Computed values

formula & symmetry & case & theory & remark & result & measured \\
\hline
CdMgHF$_{3}$ & No. 63 & - & SevenNet-0 (machine-learned potential) & without LO-TO splitting & top optical phonon 1517 cm-1 & - \\
Hf3SnO8 & Amm2 & - & DFT-PBE & - & lattice constant a 3.572 Å; lattice constant b 7.235 Å; lattice constant c 10.62 Å; density 9.461 g/cm³; mean distance to the nearest neighbour 2.049 Å & - \\
Mn$_{4}$LiO$_{8}$ & No. 166 & +2% uniaxial deformation along [0001] & DFT-PBEsol & - & mean transverse strain -0.074 % & - \\
LuLaO$_{3}$ & No. 156 & +1.5% strain along [11$\bar{2}$0], no Poisson relaxation & PET-OMat-S (machine-learned potential) & - & lowest optical phonon at the zone centre (negative if imaginary) 91.40 cm⁻¹ & - \\
SnIn$_{4}$Ag$_{3}$ & No. 6 & - & PET-OMat-S (machine-learned potential) & - & energy of formation 0.01 eV/atom & - \\
CrB-type YSi & Cmcm & +1.2% biaxial strain in the (100) plane & DFT-PBE & - & density of states within about 0.2 eV of the Fermi level 0.558 states/eV per atom; mean Fermi velocity 4.201 10⁵ m/s; energy relative to the unstrained cell 3.452 meV/atom; mean in-plane stress, positive in tension 2.064 GPa & - \\
PbFeZr2O6 & P4/mmm & - & DFT (LDA) & doubtful: it includes the strain energy of another functional's geometry & energy of formation -2.32 eV/atom & - \\
Bi$_{6}$TeSe$_{5}$ & No. 156 & - & PBE+D3(BJ) & - & energy of formation -0.30 eV/atom & - \\
bcc Ti & - & - & SevenNet-0 (machine-learned potential) & doubtful: the cell is unstable against strain in DFT & shear modulus (Hill average) 7.10 GPa; Young's modulus (Hill average) 20.77 GPa; elastic constant C11 96.98 GPa; elastic constant C12 91.70 GPa; elastic constant C44 13.40 GPa; Poisson's ratio (Hill average) 0.463 & shear modulus 15.3 GPa (β (bcc), 1273 K, average computed from measured single-crystal constants); Ti (P63/mmc): Young's modulus 116 GPa (ultrasonic pulse-echo); Ti (hcp, P63/mmc): Poisson's ratio 0.321 \\
SnF2Br2 & Cmmm & +2.4% biaxial strain in the (010) plane & DFT-HSE06 & - & calculated band gap 2.63 eV & - \\
Se & P3121 & at 1.5 GPa & SevenNet-l3i5+D3(BJ) (machine-learned potential) & - & volume 24.2 Å³/atom & Se (P3121) at ambient pressure: volume 26.10 Å³/atom (diffraction) \\
TiSiO$_{4}$ & No. 5 & - & DFT-PBE & - & calculated band gap 3.81 eV & - \\
MAX-phase AlCr$_{2}$C & - & under 3 GPa pressure & DFT-PBEsol & - & density of states within about 0.2 eV of the Fermi level 0.790 states/eV per atom & - \\
MoTi$_{2}$Hf$_{2}$N$_{5}$ & No. 160 & - & DFT-PBE & - & density of states within about 0.2 eV of the Fermi level 0.442 states/eV per atom & - \\
h-BN & - & -0.8% uniaxial deformation along [11$\bar{2}$0] & DFT-PBEsol & - & mean electron mass 0.52 m_e & - \\
rhombohedral TiBaO$_{3}$ & No. 160 & under 12 GPa pressure & rigid-ion Morse (force field) & doubtful & volume 12.0 Å³/atom & TiBaO3 (R3m) at ambient pressure: volume 12.84 Å³/atom (diffraction) \\